formula, symmetry, case, theory, remark, theoretical minimum direct band gap [eV], experiment
SnSSe, -, isolated sheet, PBEsol, -, 1.064, -
ordered W₀.₂₅Mo₀.₇₅S₁.₅Se₀.₅, "Pm, No. 6", -1% strain applied along the [010] axis, GFN1-xTB (tight binding), doubtful: it relaxed to a cell whose proportions differ from the given one's by over 8%, 1.351, -
Mo4SeTe7, Pm, -, PBE0@PBE, -, 1.788, -
Sc₂PbSnO₆, "R3, No. 146", -, HSE06, -, 3.542, -
ordered W₀.₅Mo₀.₅Se₂, "P6̄m2, No. 187", -, HSE06@PBE, -, 1.927, "W0.5Mo0.5Se2 (alloy, P63/mmc): smallest direct gap 1.6 eV (80 K, reflectance)"
ordered Cs₀.₂₅K₀.₇₅Cl, "R3̄m, No. 166", -, PBE, -, 4.904, -
ordered Mg₀.₅Zn₀.₅SnO₃, "R3, No. 146", "biaxially strained by +2.4% in the (0001) plane, cell otherwise fixed", PBE, -, 1.882, -
AsTaO₄, "Cmmm, No. 65", -, PBE, -, 1.464, -
ordered W₀.₅Mo₀.₅Si₂, "P2, No. 3", ε_biax = -3% in the (001) plane, PBEsol, doubtful: the gap is so narrow that the bands may be crossed or inverted, 0.589, -
K₂SrH₂Br₂, "P4/mmm, No. 123", -, r2SCAN+D3(BJ), -, 3.409, -
SiGeAs₂O, "P2₁, No. 4", -, HSE06@PBE, -, 1.747, -
Ga₂AlP₃, "I4̄m2, No. 119", -, r²SCAN, -, 2.120, -
MoO3, -, sheet, HSE03, -, 3.860, -
corundum-type In₂O₃, -, ε_biax = +3.6% in the (0001) plane, PBE, -, 0.734, "unstrained In2O3 (cubic bixbyite, Ia-3): optical gap 3.75 eV"
CsPbCl₃, "I4/mcm, No. 140", -, PBE, -, 2.386, -
LiZnAlF₆, "P312, No. 149", -, HSE06@PBE, -, 8.575, -
CdSnSi2O7, C2, -, PBE0, -, 5.281, -
ordered Mg₀.₅Zn₀.₅O, "Pmn2₁, No. 31", ε_biax = -1% in the (001) plane, HSE06@PBE, -, 3.545, "Mg0.5Zn0.5O (alloy, P63mc): band gap 4.5 eV (film)"
ordered Sn₀.₅Ge₀.₅O₂, "Cmmm, No. 65", -, GW (G0W0@PBEsol), -, 2.125, -
ordered CdIn₀.₅Ga₁.₅O₄, "R3̄m, No. 166", "biaxially strained by +2.4% in the (0001) plane, cell otherwise fixed", HSE06@PBE, -, 2.749, -
BiSbSe₃, "C2/m, No. 12", -, HSE06, "doubtful: the step to a band edge, which was taken from another method's bands, may not hold here", 0.507, -
AlPO₄, "I4̄, No. 82", ε_biax = +1% in the (001) plane, r²SCAN, -, 6.450, -
Ca2TiSnO6, P4/mmm, -, B3LYP, -, 4.293, -
β-Si₃N₄, -, ε_biax = +0.8% in the (112̄0) plane, HSE06@PBE, -, 5.921, "unstrained Si3N4 (γ, spinel, Fd-3m): band gap 5.05 eV (direct)"
AlBN₂, "P3m1, No. 156", -, GW (G0W0@PBE), -, 6.461, -
HfZr₂GeO₈, "P4̄m2, No. 115", -, HSE06@PBE, -, 2.444, -
BiSbS₃, -, "isolated sheet, in-plane εxx = εyy = +0.8%", HSE06@PBE, -, 1.685, -
NaYAsBr, "R3m, No. 160", ε_biax = +1% in the (0001) plane, HSE06, -, 2.959, -
ordered Ga₁.₅In₀.₅O₃, "Cm, No. 8", -, GW (G0W0@PBE), -, 3.623, "Ga1.5In0.5O3 (alloy, monoclinic beta-Ga2O3 type (dominant), C2/m): band gap 4.55 eV (film)"
TiSiC₂, "P3m1, No. 156", in the unit cell of HfSiC₂, GW (G0W0@PBE), -, 1.504, -
Ga₂AlN₃, "P3m1, No. 156", ε_biax = +2.4% in the (101̄0) plane, LDA, -, 1.876, "Ga2AlN3 (alloy, P63mc): band gap 4.09 eV (film, photoluminescence peak)"
cubic CsPbF₃, -, -, PBE, -, 2.994, -